Formula  Space group  System  Theory  Remark  Result  observed
ordered SnS₀.₂₅Se₀.₂₅Te₀.₅  -  two-dimensional crystal  LDA  -  CBM effective mass 0.18 m_0  -
Ti₂N₂FBr  -  two-dimensional crystal  RPBE  doubtful  electron affinity 5.66 eV  -
V₃Fe₃Sn₂  P6̄m2  +1.5% [0001] uniaxial strain  PET-OMat-S (machine-learned potential)  -  E(ε) − E(0) 2.406 meV/atom; axial stress under uniaxial loading (tensile positive) 3.413 GPa  -
BiTe  F4̄3m  -  LDA  doubtful: it includes the strain energy of another functional's geometry  formation energy per atom 0.33 eV/atom  BiTe (P-3m1): formation enthalpy -34 kJ/mol (298 K, EMF of concentration cells)